formula; symmetry; system; method; remark; result; lab value
FeAg2ZnO4; P2/m, no. 10; spiral magnetic structure, 120° turn angle; AM05; -; net magnetic moment 0.0 μB/atom; -
Sm2Fe6Si3; Amm2; -; PBE; -; formation energy -0.3 eV/atom; -
Ti5C2N3; Immm, no. 71; under biaxial strain of +3% in the (001) plane; r2SCAN; -; "density of states within about 0.2 eV of the Fermi level 0.353 states/eV per atom; energy relative to the unstrained cell 32.46 meV/atom; mean in-plane stress, positive in tension 17.13 GPa"; -
CsTlF2; Amm2, no. 38; using the RbTlF2 cell parameters; HSE06; -; calculated band gap 4.1 eV; -
C5FeSe5; C2/c, no. 15; -; r2SCAN; -; calculated band gap 1.7 eV; -
Lu8AsP3Sb4; I4/mmm; on the lattice of Sc8AsP3Sb4; r2SCAN; -; "mean distance to the nearest neighbour 2.809 Å; mean distance from the Lu site to its 6 nearest neighbours 2.820 Å"; -
Ti2MnIr2PdSn2; P-4m2, no. 115; -; LDA; -; density of states within about 0.2 eV of the Fermi level 0.570 states/eV per atom; -
Ag2Li2TiS4; Cm; -; PET-OMat-S (machine-learned potential); -; "transverse speed of sound in a polycrystal 2.062 km/s; elastic Debye temperature 246.4 K"; -
Y3Lu3Ta2O14; C2, no. 5; +2.4% [010]/[001] shear strain; HSE06@PBE; -; calculated smallest direct gap 5.712 eV; -
V2Cr2C3; C2/m, no. 12; under biaxial strain of +0.5% in the (001) plane; r2SCAN; -; calculated band gap 0.0 eV; -
CuCNS; P63mc, no. 186; -; r2SCAN; -; calculated band gap 2.2 eV; band gap = 3.6 eV
MnFe2CoNi; Fmm2, no. 42; uniaxial strain ε = -1% along [010]; PBEsol+DMFT; -; "largest lasting moment of a d shell in the paramagnet 1.705 μB; largest instantaneous moment of a d shell 2.415 μB"; -
ScRhAuSn; I-4m2, no. 119; -; LAK; -; "density of states within about 0.2 eV of the Fermi level 0.536 states/eV per atom; mean Fermi velocity 3.939 10⁵ m/s"; -
Cd2MgSSe2; P-3m1; -; LDA; -; formation energy -0.8 eV/atom; -
Zr3Pt2NiGe3; P3m1; -; PBEsol; -; "hole mass (harmonic mean over directions) 0.643 m_e; shear modulus (Hill average) 68.96 GPa; Young's modulus (Hill average) 180.2 GPa; elastic constant C11 249.1 GPa; elastic constant C12 111.6 GPa"; -
Fe3GeO4; I-42m; at 1.5 GPa; LDA+U; not the ground state; net magnetic moment 1.5 μB/atom; -
Sc2GeO5; C2/c, no. 15; uniaxial strain ε = -2% along [010]; PBEsol; -; "lowest optical phonon at the zone centre (negative if imaginary) 89.53 cm⁻¹; mean electronic relative permittivity 3.994; long-wavelength refractive index (mean over directions) 1.999"; -
VS2H; R3m; on the lattice of NbS2H; LDA; -; "elastic constant C33 13.33 GPa; Poisson's ratio (Hill average) 0.131"; -
titanium disulfide (TiS2); Pa-3, no. 205; -; r2SCAN+D3(BJ); -; volume 18 Å³/atom; TiS2 (C2/m): volume = 39.12 Å³/atom (diffraction)
Ge5Si2; R3m, no. 160; -; PBEsol; -; volume 22 Å³/atom; -
Zr4GaB; P4/mcc, no. 124; -; rSCAN; doubtful: it includes the strain energy of another functional's geometry; formation energy -0.4 eV/atom; -
RbMoO3Cl; P21/m, no. 11; -; HSE06; -; "calculated smallest direct gap 1.247 eV; hole mass (harmonic mean over directions) 2.019 m_e"; -
C26H17F2NO4; P-1, no. 2; -; mBEEF; -; calculated band gap 3.1 eV; -
RbCdCO3H; P-6m2, no. 187; -; PBEsol; doubtful; hole mass (harmonic mean over directions) 3.761 m_e; -